* (10-10)-oriented N1 V2 Zn1 surface in P63/mmc, No. 194, t_film = 7.4 Å: HISS computed electronic band gap 0.00 eV
* Ge8 Mo1 V3 in Immm, No. 71: PBEsol computed electronic band gap 0.00 eV
* (100)-oriented Au2 Ba1 Ca2 surface in I4/mmm, No. 139, t_film = 4.8 Å: r2SCAN computed electronic band gap 0.00 eV
* (11-20)-oriented O6 Ru2 Sr1 surface in P-31m, No. 162, t_film = 10.5 Å: PBEsol computed electronic band gap 0.00 eV [experiment: bulk O6 Ru2 Sr1 (P-31m): band gap 0.4 eV (single crystal, 10 K, Ru L3 RIXS)]
* Bi1 Ni1 Sn1 in R-3m, No. 166: HSE06 computed electronic band gap 0.00 eV
* Au1 Ni1 Sb1 Sn1, (11-20)-oriented film, thickness t ≈ 10 Å (ordered-cell indices), In substitution at the outermost Sn sites: HSEsol computed electronic band gap 0.00 eV
* (100)-oriented Mg1 Pd1 Si2 Sr1 surface in I-4m2, No. 119, t_film = 8.5 Å: HSE06 computed electronic band gap 0.00 eV
* (010)-oriented La1 N2 O1 Ta1 surface in Pbcm, No. 57, t_film = 11.2 Å: HISS computed electronic band gap 3.05 eV [experiment: bulk La1 N2 O1 Ta1 (perovskite): optical gap 2.0 eV (powder, from absorption onset wavelength, diffuse reflectance)]
* AgCu5 in Cmmm: HSE06 computed electronic band gap 0.00 eV
* Ta2RuAl3 in P63/mmc, (10-10) surface, 13.3 Å film: HSE06 computed electronic band gap 0.00 eV
* Sc2Te3 in R-3c: HISS+SOC computed electronic band gap 1.07 eV
* (110)-oriented Nb1 Pt2 surface in Immm, No. 71, t_film = 6.8 Å: HSE06 computed electronic band gap 0.00 eV
* In1 Sb3 Se4 Te2, freestanding sheet: HSE06 computed electronic band gap 1.06 eV
* M'-type GdTaO4: HSE06 computed electronic band gap 5.59 eV
* Ge4 Se3 Sn1 Te2 in I4mm, No. 107: r²SCANh computed electronic band gap 0.68 eV
* Ca1 Ge1 O4 Pb1 in Fdd2, No. 43: optB86b-vdW computed electronic band gap 2.97 eV
* Mo1 Pd5, (10-10)-oriented film, thickness ≈ 8 Å, indexed as {11-20} in the underlying hexagonal cell, Pt substituted for the outermost Pd: HSE06 computed electronic band gap 0.00 eV
* MgAl2GeO6 in C2/c, (010) surface, 10.2 Å film: HSE06 computed electronic band gap 3.80 eV
* (100)-oriented Bi2 Ge1 Rh3 surface in Cmc21, No. 36, t_film = 11.6 Å: r²SCAN+D3(BJ) computed electronic band gap 0.00 eV
* F2 O2 U1 in R-3m, No. 166, freestanding sheet, 3 layers thick: TASK computed electronic band gap 2.93 eV
* Cu2GeO3 in Cc, (010) surface, 15.9 Å film: HISS (remark: doubtful: the cells may differ in a second way, such as a distortion that only some of them made, so their differences needn't come from the stated change) computed electronic band gap 2.18 eV
* Hf2 In3 Zr1 in Cmmm, No. 65: SOGGA computed electronic band gap 0.00 eV
* Al1 Zn3 in P4/mmm, No. 123: HSE06 computed electronic band gap 0.00 eV
* In3Ga2As3Sb2 in Imm2, (100) surface, 8.6 Å film: HSE06 computed electronic band gap 1.24 eV